| Formula | Symmetry | System | Theory | Remark | Result | experiment |
|---|---|---|---|---|---|---|
| FeNO4 | C2, No. 5 | - | PET-OMat-S (machine-learned potential) | - | G_H 18.73 GPa; modulus of elasticity (Hill average) 48.55 GPa; highest Γ-point phonon frequency of the simulation cell 944.9 1/cm; ν (Hill average) 0.296; longitudinal acoustic velocity (polycrystalline average) 4.685 km s⁻¹; speed of sound (shear waves, polycrystal) 2.521 km s⁻¹ | - |
| ScMn3Pt12 | P4/mmm | - | MACE-MPA-0 (machine-learned potential) | - | bulk modulus B_0 223 GPa | - |
| W3Ru4Ti | I4/mmm | - | r²SCAN | - | average DOS within approximately ±0.2 eV of the Fermi level 0.572 states/eV per atom; G_H 105.8 GPa; modulus of elasticity (Hill average) 283.0 GPa; elastic stiffness coefficient c11 394.7 GPa; elastic stiffness coefficient c12 228.8 GPa; elastic stiffness coefficient c13 237.0 GPa | - |
| AlGeTaO6 | P42nm, No. 102 | +2% strain applied along the [001] axis | r²SCAN | - | effective mass of electrons 0.74 m₀ | - |
| GdSH | P4/nmm, No. 129 | external pressure of 4 GPa | r2SCAN+SOC | - | total magnetic moment per atom 2.3 μ_B/atom | - |
| Co7Ge | Pmm2, No. 25 | - | PBEsol | - | cell length a 4.025 Å; cell length b 4.970 Å; c lattice constant 4.291 Å; ρ 9.387 g/cm³; average nearest-neighbor distance 2.458 Å | - |
| cadmium gallate spinel | - | external pressure of 4 GPa | GW (G0W0 from PBE) | - | computed E_g (direct) 3.426 eV | CdGa2O4 (Fd-3m) at ambient pressure: band gap = 3.5 eV (powder, diffuse reflectance) |
| zirconium ditelluride | P63mc, No. 186 | - | r2SCAN+D3(BJ) | - | mean atomic volume 31 Å³/atom | - |
| Os3Cr | Pmmn, No. 59 | - | r²SCAN | - | lowest Γ-point phonon frequency excluding acoustic modes (imaginary reported as negative) 116.5 1/cm | - |
| Zn3Hg2MgTe6 | Cm, No. 8 | - | mBJ | - | direction-averaged hole mass m_h (harmonic mean) 0.332 m₀ | - |
| Pb5In2 | R-3m, No. 166 | - | r²SCAN | - | average DOS within approximately ±0.2 eV of the Fermi level 0.519 states/eV per atom | - |
| Cu3FeMg2 | R-3m, No. 166 | - | PET-OMat-S (machine-learned potential) | not the ground state | ΔH_f 0.0 eV/atom | - |
| Al4LaCa | F-43m, No. 216 | - | r2SCAN+SOC | - | mean atomic volume 22 Å³/atom | - |
| Cs2MgCdAg2S4 | C222 | on the lattice of Cs2MgZnAg2S4 | HSE06 | - | computed E_g (direct) 3.174 eV; 50th-percentile optical transition energy 7.114 eV | - |
| Ag2W2NbTa3 | Pmm2, No. 25 | external pressure of 3 GPa | SOGGA | - | mean atomic volume 17 Å³/atom | - |
| Cs2NaCrF6 | Fm-3m | - | PBEsol | - | ν (Hill average) 0.289; longitudinal acoustic velocity (polycrystalline average) 3.817 km s⁻¹; speed of sound (shear waves, polycrystal) 2.080 km s⁻¹; Debye temperature (elastic) 273.3 K | - |
| VCr4Mo2 | R-3m | - | SG4 | - | average DOS within approximately ±0.2 eV of the Fermi level 0.589 states/eV per atom | - |
| Pb2CuO2ClBr | I4mm | - | GAM | - | ΔH_f -0.8 eV/atom | - |
| SnPt2U | P63/mmc, No. 194 | +2.4% (0001) biaxial strain | PBEsol+SOC | doubtful | total magnetic moment per atom 0.1 μ_B/atom | - |
| Sr2Cu2SnGe3 | Amm2 | - | HISS | - | computed energy band gap 0.0 eV | - |
| Zn4Lu3Si2 | P-62m, No. 189 | - | r²SCAN | - | elastic stiffness coefficient c33 176.4 GPa; elastic stiffness coefficient c44 93.52 GPa; ν (Hill average) 0.203; longitudinal acoustic velocity (polycrystalline average) 4.645 km s⁻¹; speed of sound (shear waves, polycrystal) 2.835 km s⁻¹; Debye temperature (elastic) 358.0 K | - |
| SnGaZnCu4Mn | P4/mmm, No. 123 | - | MACE-MPA-0 (machine-learned potential) | without LO-TO splitting | ω_max(Γ) 214 1/cm | - |
| La3CeCu2O8 | Amm2 | - | HSE06 | - | maximum site-projected spin moment 0.042 μB | - |
| Bi3IrMn | Cmmm, No. 65 | - | r²SCAN | - | total magnetic moment per atom 0.8 μ_B/atom | - |
| Mo2Ni | I4/mcm | -1.6% biaxial strain in the (001) plane | PBEsol | - | average DOS within approximately ±0.2 eV of the Fermi level 1.047 states/eV per atom; energy relative to the unstrained structure 9.812 meV/atom; avg. in-plane stress (+ = tension) -7.125 GPa | - |
| NbTiC | R3m, No. 160 | - | PBEsol | - | mean atomic volume 13 Å³/atom | - |
| In2AgLiSe4 | I-4, No. 82 | - | TASK | - | direction-averaged hole mass m_h (harmonic mean) 0.663 m₀ | - |
| AlAg6Co | P4/mmm, No. 123 | - | PBEsol | not the ground state; doubtful | ΔH_f 0.1 eV/atom | - |
| InSiGe2C3N | Pm, No. 6 | - | PET-MAD-S 1.6+D3(BJ) (machine-learned potential) | - | G_H 128.4 GPa; modulus of elasticity (Hill average) 312.4 GPa; ν (Hill average) 0.216; Vickers hardness (empirical model) 19.39 GPa; longitudinal acoustic velocity (polycrystalline average) 7.848 km s⁻¹; speed of sound (shear waves, polycrystal) 4.722 km s⁻¹ | - |
| AgCo3Rh | R3m, No. 160 | - | r²SCAN | - | ρ 9.932 g/cm³; average nearest-neighbor distance 2.525 Å; cell length a 2.640 Å; c lattice constant 32.20 Å; mean distance d_avg of the 12 nearest atoms from the Rh site 2.619 Å | - |
| SnAu2MgS4 | P-42m, No. 111 | - | r2SCAN0 | - | computed energy band gap 1.5 eV | - |
| Ti2Si5C7 | R3m, No. 160 | -2.25% (0001) biaxial strain, out-of-plane dimension fixed | r²SCAN | - | direction-averaged hole mass m_h (harmonic mean) 0.850 m₀; energy relative to the unstrained structure 19.66 meV/atom; avg. in-plane stress (+ = tension) -13.07 GPa | - |